First-principles data

formula  space group  case  method  remark  result  lab value
ordered BiBr0.5I0.5Cl2  -  isolated sheet, +0.5% equibiaxial in-plane strain  GLLB-SC  -  hole mass (harmonic mean over directions) 3.688 m_e  -
tetragonal ordered RbTa0.5Nb0.5O3  P4/mmm  +3.6% [110]/[001] shear strain  PBE  -  energy relative to the unstrained cell 5.738 meV/atom; shear stress 3.789 GPa  -
hcp palladium  -  +2% (10-10) biaxial strain  rev-vdW-DF2  -  calculated band gap 0.00 eV  unstrained Pd (phase not stated): band gap 0 eV (a metal, no gap)
trigonal ordered CdS0.875Se0.125  P3m1  under uniaxial strain of +1.5% in the [1-100] direction  PBEsol+D3(BJ)  -  energy relative to the unstrained cell 0.780 meV/atom; uniaxial stress, positive in tension 0.689 GPa  -
orthorhombic lanthanum cobaltite  Imma  spin-paired calculation  rSCAN  -  calculated smallest direct gap 0.593 eV  LaCoO3 (perovskite, R-3c): band gap 0.8 eV (approximate value)
orthorhombic ordered Sn0.1Ge0.9  Imm2  -  PET-MAD-S 1.6 (machine-learned potential)  -  elastic Debye temperature 289.8 K  -
Nb9Mn2Ni2Ge  I4/mcm  -  PBE  -  largest spin moment on one atom 2.030 μB  -
GaAl2As3  Imm2  +3% biaxial strain in the (001) plane  rev-vdW-DF2  -  mean electron effective mass 0.07 electron masses  -
trigonal ordered In0.5Ga0.5Se  P3m1  -0.75% (0001) biaxial strain  PBE+D3(BJ)  -  calculated band gap 0.61 eV  -
orthorhombic TiNb2Si6  C222  -  PET-OMAD-S (machine-learned potential)  without LO-TO splitting  highest zone-center phonon frequency 384 cm⁻¹  -
monoclinic ordered Ta0.75Nb0.25C  C2/m  -  r2SCAN  -  volume 11.2 Å³ per atom  -
hexagonal Li6CSe  P-6m2  -  PBE  -  density of states within about 0.2 eV of the Fermi level 0.103 states/eV per atom  -
brookite (titanium dioxide)  -  +3% (100) biaxial strain  PBE  without LO-TO splitting  highest zone-center phonon frequency 785 cm⁻¹  unstrained TiO2 (rutile, P42/mnm): highest zone-centre phonon 826 cm⁻¹ (Raman)
tetragonal scandium niobate  P-4m2  -  PBEsol  -  calculated smallest direct gap 2.235 eV  ScNbO4 (monoclinic wolframite-type, P2/c): band gap 4.8 eV (powder, UV-vis diffuse reflectance)
orthorhombic Fe2CoPt  Amm2  -  MACE-MPA-0 (machine-learned potential)  -  volume 12.9 Å³ per atom  -
tetragonal PbHfO2S  P4/mmm  -  optB88-vdW  -  mean electron effective mass 0.19 electron masses  -